Calculated properties

MS2 run on RhMn in Pm-3m (remark: not the ground state; doubtful: the cell's symmetry or starting geometry may have kept it from a lower structure) finished: cell volume per atom = 13.6 Å3/atom; vs expt.: volume 14.20 Å³/atom (diffraction)
PBEsol run on orthorhombic MgLa2Co2 in Cmmm, NSP calculation finished: cell volume per atom = 22.4 Å3/atom
mBEEF run on InVO4 in Cmcm finished: cell volume per atom = 13.7 Å3/atom; vs expt.: volume 13.53 Å³/atom (diffraction)
HSE06 run on α-Ta2C in P-3m1 finished: cell volume per atom = 13.7 Å3/atom; vs expt.: volume 13.77 Å³/atom (293 K, diffraction)
MACE-MPA-0 (machine-learned potential) run on orthorhombic Mn5NiCo6 in Cmmm finished: cell volume per atom = 11.7 Å3/atom
LDA run on TiVPtS6 in Cm finished: cell volume per atom = 17.1 Å3/atom
r2SCAN run on rhombohedral YRhH6 in R-3m finished: cell volume per atom = 8.2 Å3/atom
PBEsol run on Cs3RbSn4Bi4 in Cm, -3% uniaxial strain along [001] finished: cell volume per atom = 41.2 Å3/atom
r2SCAN run on CaMnO2 in P4/mmm (remark: not the ground state) finished: cell volume per atom = 12.1 Å3/atom
MACE-MPA-0 (machine-learned potential) run on hexagonal TiNi3Si2 in P-6m2 finished: cell volume per atom = 12.0 Å3/atom
r2SCAN run on tetragonal ordered Hf0.2Zr0.8N in I4/mmm finished: cell volume per atom = 11.9 Å3/atom
MACE-MPA-0 (machine-learned potential) run on tetragonal Ca4AuO5 in I4/m finished: cell volume per atom = 14.1 Å3/atom
PBEsol run on antiperovskite Sr3SnO in Pm-3m finished: cell volume per atom = 26.4 Å3/atom
rVV10 run on monoclinic TaMo3Se6Te2 in Cm, -1% strain applied along the [100] axis finished: cell volume per atom = 22.9 Å3/atom
r2SCAN run on β-MoSi2 in P6422 finished: cell volume per atom = 13.3 Å3/atom; vs expt.: MoSi2 (I4/mmm): volume 13.42 Å³/atom (diffraction)
r2SCAN+D3(BJ) run on monoclinic ZrNbSn2S8 in Pm finished: cell volume per atom = 22.6 Å3/atom